Simulation summary

With LDA, we obtain for V8GaC4 (space group C2/m) a mean atomic volume of 10.7 A^3/atom. Calculations on tetragonal IrCs<sub>3</sub>F<sub>7</sub> (space group No. 127) with r²SCAN yield a mean atomic volume of 20.5 A^3/atom. Calculations on orthorhombic CuPSe (space group No. 62) with GGA-PBEsol yield a mean atomic volume of 18.9 A^3/atom. With HSE, we obtain for CaCu3Sn4O12 (space group Im-3) a mean atomic volume of 11.2 A^3/atom. With r2SCAN+rVV10, we obtain for Fe3Sb2O4Br4 (space group Cmce) a mean atomic volume of 21.3 A^3/atom. In experiments on Fe3Sb2O4Br4 (Cmce), the volume is 21.85 Å³/atom (293 K, diffraction). Calculations on Rb4HgSe3 (space group Cc) with r2SCAN+rVV10 yield a mean atomic volume of 36.9 A^3/atom. With r2SCAN+rVV10, we obtain for InNb2S4 (space group Imm2) a mean atomic volume of 21.7 A^3/atom. With r2SCAN+rVV10, we obtain for monoclinic Nb<sub>5</sub>Sr<sub>4</sub>O<sub>15</sub> (space group No. 12) a mean atomic volume of 13.3 A^3/atom.